Calculated properties

Within DD-r2SCANH with spin-orbit coupling, Ge2Ta2O9 (space group C2/c) is found to have a calculated band gap of 5.02 eV.
lithium metavanadate (LiVO$_3$) (space group P2$_1$/c, #14) was studied in r2SCANh, where its calculated band gap equals 4.43 eV. In experiments on LiVO3 (C2/c), the band gap is 3.1 eV (powder, 295 K, diffuse reflectance).
Within G0W0 with spin-orbit coupling, Mg3ZnSc8Se16 (space group P-4m2) is found to have a calculated band gap of 2.23 eV.
triple perovskite barium nickel niobate was studied in hybrid DFT (HSE06), where its calculated band gap equals 4.29 eV.
In2ThI6 (space group P21/c, no. 14) was studied in r2SCAN+rVV10, where its calculated band gap equals 2.62 eV.
KHg$_2$InS$_4$ (space group I222, #23) was studied in DFT (r2SCAN), where its calculated band gap equals 2.09 eV.
SrPd$_3$O$_4$ (space group Pm-3n, #223) was studied in HSE06 with spin-orbit coupling, where its calculated band gap equals 0.24 eV. When it is measured, the band gap is 0.22 eV (cubic NaPt3O4-type, ceramic, transport measurements).
Within hybrid DFT (HSE06), Zn$_7$BeTeSe$_7$ (space group P3m1, #156) is found to have a calculated band gap of 1.53 eV.
Within hybrid DFT (HSE06), hafnium germanate (HfGeO$_4$) (space group I4$_1$md, #109) is found to have a calculated band gap of 3.81 eV.
HfSi2P4 (space group R3m) was studied in hybrid DFT (HSE06), where its calculated band gap equals 0.61 eV.
Ba3La2GeS4 (space group Cm) was studied in hybrid DFT (HSE06), where its calculated band gap equals 0.46 eV.
Within hybrid DFT (HSE06), VO(AsO4) (space group P42/mbc) is found to have a calculated band gap of 3.88 eV.
Within hybrid DFT (HSE06), Li$_2$Cu$_2$SiTe$_3$Se (space group Cm, #8) is found to have a calculated band gap of 0.27 eV.
Er$_6$Mg$_{23}$H (space group Fm-3m, #225) (treated as non-magnetic) was studied in DFT (r2SCAN) (remark: 4f levels left out), where its calculated band gap equals 0.00 eV.
Cs$_7$Rb$_2$Ag$_3$As$_2$I$_6$ (space group R-3m, #166) was studied in r2SCAN+rVV10, where its calculated band gap equals 1.98 eV.
Within GW (G0W0@r2SCAN), BeSi4O9 (space group Ccc2) (start: r²SCAN) is found to have a calculated band gap of 9.46 eV.